Formula, Space group, Case, Method, Computed bandgap [eV], expt.
Ag6TeO6, "R-3, no. 148", -, r²SCAN-L, 0.3, -
Li3TaSe2Te2, "Cmm2, no. 35", +0.75% [010] uniaxial strain, PBEsol, 2.0, -
TaP, "Pnma, no. 62", -, HSE06, 0.0, "TaP (I41md): band gap 0 eV (metallic, no gap)"
Na2AgI3, "Immm, no. 71", -, HISS+SOC, 3.7, -
Ca2PbBr6, "C2/m, no. 12", under biaxial strain of -1.2% in the (001) plane, r²SCAN+D3(BJ), 3.9, -
Nb2MoPt, "Fm-3m, no. 225", -, r2SCAN, 0.0, -
NaAg3HfS4, "P-43m, no. 215", -, DD-RSH-CAM, 3.3, -
Cu2InGaSe2O2, "Fmm2, no. 42", -, HSE06, 0.0, -
TaNbBi2, Pmm2, -2% biaxial strain in the (010) plane, MS2, 0.0, -
La3CoSn, "Pm-3m, no. 221", "ε_biax = +1.6% in the (111) plane, all other strains zero", HSE06, 0.0, -
Al3P2Sb, "I-4m2, no. 119", -, r2SCAN, 1.3, -
S, "Cmcm, no. 63", -, HSE06+D3, 2.1, "S (orthorhombic, Fddd): band gap 2.6 eV"
CuTl3Sb2Te2, "P-4m2, no. 115", -, HISS, 0.0, -
HfScAu8Zn2, "P-1, no. 2", -, HSE06, 0.0, -
RhAsSe, "P213, no. 198", pressure: 5 GPa, HSE06, 1.6, -
AlNbO4, "Pnc2, no. 30", -, WC, 3.1, -
W5Mo3, "P4/mmm, no. 123", -, HSEsol+SOC, 0.0, -
BaSr2Pb3S6, "C2/m, no. 12", at the lattice parameters of BaCa2Pb3S6, RS-DDH, 2.6, -
Rb2ZrCl2Br4, "C2/m, no. 12", at the lattice parameters of Rb2TiCl2Br4, mTASK, 4.1, -
TiMoCu2, "Imm2, no. 44", -, BEEF-vdW, 0.0, -
ScN, "P42/mnm, no. 136", -, r2SCAN, 2.4, ScN (Fm-3m): band gap 0.9 eV
HgPb3S2Se2, "Pmm2, no. 25", -, LDA+U, 0.0, -
Hg4ZnS5, "I-4m2, no. 119", at the lattice parameters of Cd4ZnS5, PBE0, 1.4, -
B2NP, "P-4m2, no. 115", under biaxial strain of +0.8% in the (001) plane, HSE06@PBE, 1.3, -
rhombohedral Al4C3, -, +3.6% [0001]/[11-20] shear strain, HSE06, 2.1, unstrained Al4C3 (R-3m): band gap 3.0 eV (approximate value)
CdZnTe2, "Pmm2, no. 25", -, GW (G0W0 from r²SCAN), 1.9, -
Pt2Se3Te, "P3m1, no. 156", "+2% strain along the [1-100] axis, no transverse cell relaxation", HSE06+D3(BJ), 0.0, -
CdGaAlSSe3, "P1, no. 1", under biaxial strain of -2% in the (001) plane, HSE12, 3.4, -
CsInSe, Cmcm, -, HSE06, 0.2, -
ZnSe, "Fm-3m, no. 225", under biaxial strain of +3% in the (001) plane, WC, 0.0, unstrained ZnSe (phase not stated): band gap 2.8 eV (77 K)
LaAu5, F-43m, -, vdW-DF3-opt1, 0.0, -
orthorhombic CdTiO3, "Pnma, no. 62", -, DD-RSH-CAM, 4.7, "band gap 2.8 eV (powder, diffuse reflectance)"